Pt₂Pd₂Te₆SeS in Cm
functional: revTPSS
remark: doubtful: it includes the strain energy of another functional's geometry
PtPdTe₃Se–PtPdTe₃S mixing energy (P3m1 endmembers as reference): 1.000 meV atom⁻¹

InScB₂N₄ in I-42m
functional: PBEsol
lowest zone-center optical phonon frequency (negative if imaginary): 210.3 cm^-1
average ε∞: 7.933
mean long-wavelength refractive index: 2.817
birefringence (ne − no): 0.443

Rb₃TeH in Pm-3m, on the lattice of K3TeH
functional: HSE06
calculated bandgap: 3.70 eV

InAl₄As₄Sb in Imm2
functional: PBEsol
remark: doubtful
static relative permittivity: 13.1

cubic CaZrF₆
functional: HSE06
calculated bandgap: 9.32 eV

ordered Sr₀.₅Ca₀.₅F₂ in P4/mmm
functional: PET-OMAD-S (machine-learned potential)
mean κ_lat (T = 300 K): 4.709 W m⁻¹ K⁻¹
lattice thermal conductivity perpendicular to the c axis at 300 K: 5.074 W m⁻¹ K⁻¹
c-axis phonon thermal conductivity κph at T = 300 K: 3.979 W m⁻¹ K⁻¹
isotopically pure lattice thermal conductivity κ_pure at 300 K, averaged over x, y and z: 4.717 W m⁻¹ K⁻¹
experiment: Sr0.5Ca0.5F2 (alloy, Fm-3m): thermal conductivity = 3.38 W/(m K) (295 K)

Sc-Ni-Cd compound ScNi₄Cd in F-43m, on the lattice of ScNi4Zn
functional: r²SCAN
bulk resistivity at room temperature: 10.4 μΩ-cm

NaLuTe₂ (sodium lutetium telluride) in P-3m1
functional: PBEsol
incompressibility: 33 GPa

Ga₅N₂As₃ in R3m, at 3 GPa
functional: WC
calculated bandgap: 0.00 eV

HfSn₃O₈ (hafnium tin oxide) in P2/m
functional: r²SCAN
remark: without LO-TO splitting
highest phonon wavenumber at q = 0 (without LO–TO splitting): 778 cm^-1

ordered Ge₀.₂Si₀.₈ in Imm2
functional: PBEsol
calculated bandgap: 0.35 eV
experiment: Ge0.2Si0.8 (alloy, amorphous): optical gap = 1.62 eV (film, hydrogenated (a-Si1-xGex:H), glow discharge)

Zr-Pt-Ag compound ZrPt₂Ag in I4/mmm
functional: HSEsol
atomic volume: 16.3 Å^3/atom

Al-Ru compound AlRu in P2₁/m, on the lattice of AlCu
functional: PBEsol+DMFT
remark: doubtful: a control may not isolate what it is meant to, or may not be quite as described
ratio of the quasiparticle effective mass to the band mass: 1.223

SrHgSi (strontium mercury silicide) in P6₃/mmc
functional: PET-OMat-S (machine-learned potential)
ΔEf: -0.36 eV atom⁻¹

AlNbO4 in Pnc2
functional: HISS
atomic volume: 9.9 Å^3/atom

Pb3SnSe4 in R-3m
functional: GFN1-xTB (tight binding)
lowest zone-center optical phonon frequency (negative if imaginary): 28.51 cm^-1

CsIrS2 in P63/mmc
functional: HSE06
atomic volume: 22.1 Å^3/atom

K₂CaCdSb₂ (potassium calcium cadmium antimonide) in P-4m2
functional: r²SCAN
a-axis length: 4.990 Å
lattice parameter c: 8.395 Å
D_calc: 3.768 g/cm3
average nearest-neighbour interatomic distance: 3.258 Å

Lu-Au-Ag-Ga compound LuAu₂AgGa₂ in P-3m1
functional: TM
N(E) within ~0.2 eV of EF: 0.409 states/eV per atom

LiNa2AgI4 in I-42m
functional: PBEsol
average ε∞: 3.321
mean long-wavelength refractive index: 1.823
birefringence (ne − no): -0.037

Nb-Pt-Cu-Ni compound Nb₆Pt₃CuNi₂ in C2/m
functional: HISS
calculated bandgap: 0.00 eV

Ga₂Al₃P₃As₂ in R3m, -0.5% biaxial strain in the (0001) plane
functional: TASK
calculated Eg^dir: 2.459 eV

Hf₂S (hafnium sulfide) in P6₃/mmc, +2.4% uniaxial strain along [11-20]
functional: r²SCAN
remark: without LO-TO splitting
highest phonon wavenumber at q = 0 (without LO–TO splitting): 313 cm^-1

MgTl2Se4 in R-3m
functional: LDA
atomic volume: 27.0 Å^3/atom

Y-Rh-Pd compound Y₂RhPd in Fm-3m
functional: LDA+SOC
N(E) within ~0.2 eV of EF: 0.537 states/eV per atom
avg. Fermi velocity vF: 6.270 10⁵ m/s

ScSb (scandium antimonide) in P6₃/mmc, at 1 GPa
functional: r²SCAN
basal-plane resistivity due to electron-phonon scattering at 300 K: 18.18 μΩ-cm
phonon-limited resistivity along the c axis at 300 K: 29.69 μΩ-cm
electron-phonon coupling parameter: 0.084
electronic mean free path at T = 300 K: 27.79 nm

Zn4SSe2Te in I-42m, -3% uniaxial strain along [001]
functional: HSE06
calculated Eg^dir: 2.287 eV
energy relative to the unstrained structure: 3.331 meV atom⁻¹
applied uniaxial stress (σ > 0 for tension): -1.386 GPa

RbKS (rubidium potassium sulfide) in F-43m
functional: r²SCAN
calculated bandgap: 2.53 eV

Ag₂SiSe₂Te in Cmc2₁
functional: r²SCAN
conduction-band effective mass: 0.13 mₑ

NaAlSe₂ (sodium aluminum selenide) in I-42d
functional: TASK
conduction-band effective mass: 0.32 mₑ

CdZn₄Se₄Te in Imm2, at 1 GPa
functional: r2SCAN+rVV10
atomic volume: 24.2 Å^3/atom

L10 NiPt in P4/mmm
functional: PBEsol
magnetization M: 0.52 μB per atom
experiment: NiPt (disordered, Fm-3m): saturation moment per atom = 0.25 μB (disordered, vibrating sample magnetometer)